cubic V6CoPd (space group Pm-3) by DFT-r2SCAN => volume 13.0 Å³ per atom
tetragonal Sc2AsSe (space group P4/mmm) by TPSS => volume 20.4 Å³ per atom
InAlPAs (space group Pmm2) by rVV10 => volume 25.2 Å³ per atom
orthorhombic MgTiAu4 (space group Cmmm) by PET-OMAD-S (machine-learned potential) => volume 16.7 Å³ per atom
CaMgZn2Al2 (space group P-3m1) by MACE-MPA-0 (machine-learned potential) => volume 20.1 Å³ per atom
CaIrGa3 (space group I4mm) by PET-OMat-S (machine-learned potential) => volume 20.0 Å³ per atom
monoclinic CsKAuP (space group P21/m) by PET-OMAD-S (machine-learned potential) => volume 30.3 Å³ per atom
monoclinic ordered CaI0.5Cl1.5 (space group Cm) by rVV10 => volume 31.4 Å³ per atom
tetragonal Ge13C (space group I-4m2), biaxial ε_∥ = +2%, (001) plane by HISS => volume 21.2 Å³ per atom
tetragonal Mn3Ga by DFT-PBEsol => volume 11.9 Å³ per atom
orthorhombic HfAl5 (space group Cmmm), -1% axial strain in the [001] direction by vdW-DF-cx => volume 16.8 Å³ per atom
HfVW (space group P3m1) by DFT-r2SCAN => volume 16.8 Å³ per atom
monoclinic NaHSe (space group P21/m) by r2SCAN+D3(BJ) => volume 18.6 Å³ per atom
CsSnGaF6 (space group P1), -2.4% uniaxial strain along [001] by CAM-B3LYP => volume 18.7 Å³ per atom
tetragonal MgSO4 (space group I-4) by DFT-HSE06 => volume 17.7 Å³ per atom [measured: MgSO4 (Pnma): volume = 11.39 Å³/atom (300 K, diffraction)]
Ba3Rh6Zn2Cd (space group C2/m) by DFT-PBEsol (remark: doubtful: it relaxed to a cell whose proportions differ from the given one's by over 8%) => volume 23.6 Å³ per atom
rhombohedral Sr2CuZn (space group R3m), +1.2% axial strain in the [11-20] direction by PET-MAD-S 1.6 (machine-learned potential) => volume 33.2 Å³ per atom
Ca2PtGaO6 (space group R-3), at 16 GPa by DFT-PBEsol => volume 10.4 Å³ per atom
tetragonal Y4LaAl5 (space group P4/mmm) by DFT-HSE06 => volume 24.1 Å³ per atom
Pt3Te2 (space group R32) by MS-B86bl => volume 20.8 Å³ per atom
trigonal HfSi2C3 (space group P3m1) by WC => volume 12.1 Å³ per atom
wurtzite MgSe (space group P63mc), biaxial ε_∥ = -3%, (10-10) plane by r2SCAN+rVV10 => volume 25.2 Å³ per atom
rhombohedral Cs5CuSbAs (space group R3m) by DFT-PBEsol => volume 39.7 Å³ per atom
MoAs2 (space group P-6m2) by MACE-MPA-0 (machine-learned potential) (remark: doubtful: it relaxed to a cell whose proportions differ from the given one's by over 8%) => volume 18.7 Å³ per atom [measured: MoAs2 (C2): volume = 16.77 Å³/atom (diffraction)]
tetragonal LuRu2Ga2B (space group P4/mmm) by DFT-PBEsol => volume 15.0 Å³ per atom
orthorhombic HfPtGa2 (space group Cmcm) by MACE-MPA-0 (machine-learned potential) => volume 16.8 Å³ per atom
orthorhombic CaLaNiCu (space group Amm2) by HSEsol => volume 22.8 Å³ per atom
tetragonal HfAlC2 (space group P4/mmm), -1.2% axial strain in the [001] direction by MS0 => volume 11.2 Å³ per atom
Ba2AuIn3 (space group Cm) by DFT-HSE06 => volume 31.3 Å³ per atom
TaPd2Ni (space group P4/mmm) by DFT-PBEsol => volume 14.1 Å³ per atom
full-Heusler TaFe2Al by DFT-r2SCAN => volume 12.6 Å³ per atom
rhombohedral ordered NbGa0.5Al1.5 (space group R-3m), pressure: 6 GPa by r2SCAN+SOC => volume 15.0 Å³ per atom